Computed values

crystal, space group, method, K_0 [GPa], expt.
Na2NiO2, "Cmc2_1, No. 36", r2SCAN+U, 83, -
Sr3Ni4Zn4, "I-43m, No. 217", DFT (r2SCAN), 68, -
NaCaPO4, "Cmcm, No. 63", DFT (r2SCAN), 87, -
HfB2O5, "P2_1/c, No. 14", DFT (r2SCAN), 240, "bulk modulus = 223 GPa (single crystal, synchrotron single-crystal X-ray diffraction in a diamond anvil cell)"
Ba3Nb5O15, P4/mbm, DFT (r2SCAN), 171, -
Ba3P14, "P2_1/c, No. 14", r2SCAN+rVV10, 26, -
CeFeCo, "Imma, No. 74", DFT (r2SCAN), 98, -
Ba2NdCu3O6, "P4/mmm, No. 123", DFT (r2SCAN), 103, -
Sr2Sn3O8, "P6_3mc, No. 186", DFT (r2SCAN), 107, -
Ta2CrB2, P4/mbm, DFT (PBEsol), 298, -
antiperovskite Sr3SbN, -, r2SCAN+rVV10, 52, -
wolframite-type MnMoO4, -, r2SCAN+U, 129, -
Y4MgS7, "Cm, No. 8", r2SCAN+rVV10, 79, -
Zr2NiAs, "P2_1/m, No. 11", DFT (r2SCAN), 151, -
Cu3AsTe4, "I-42m, No. 121", r2SCAN+rVV10, 60, -
RbLiCl2, Cmcm, DFT (r2SCAN), 20, -
Fe3PtN, "Pm-3m, No. 221", DFT (r2SCAN), 217, -
FeNiSb4, "P2_1/c, No. 14", DFT (r2SCAN), 87, -
delafossite CuAlO2, R-3m, DFT (r2SCAN), 188, bulk modulus = 200 GPa (high-pressure X-ray diffraction)
Ba3As14, "P2_1/c, No. 14", DFT (r2SCAN), 21, -
B19 AuCd, "Pmma, No. 51", DFT (r2SCAN), 104, -
IrAu8, "I4/mmm, No. 139", DFT (r2SCAN), 170, -
Y2Fe2Cl, P63/mmc, DFT (r2SCAN), 65, -
ZrV2O7, "Pa-3, No. 205", r2SCAN+U, 76, bulk modulus = 17 GPa (high-pressure synchrotron X-ray powder diffraction)
Ba3AlS4Cl, Pnma, DFT (r2SCAN), 44, -
β-KSiH3, Pnma, DFT (r2SCAN), 14, -
Ga4GeS4, "Pa-3, No. 205", DFT (r2SCAN), 44, -
FeTa2S6, "P-31m, No. 162", r2SCAN+U, 73, -
(C4H6O4)(CH4ON2), "C2/c, No. 15", r2SCAN+rVV10, 21, -
MnGe2Se4, "R-3m, No. 166", r2SCAN+rVV10, 42, -
half-Heusler ScNiBi, "F-43m, No. 216", r2SCAN+rVV10, 103, -
VFe3Si2, "P-3m1, No. 164", DFT (r2SCAN), 239, -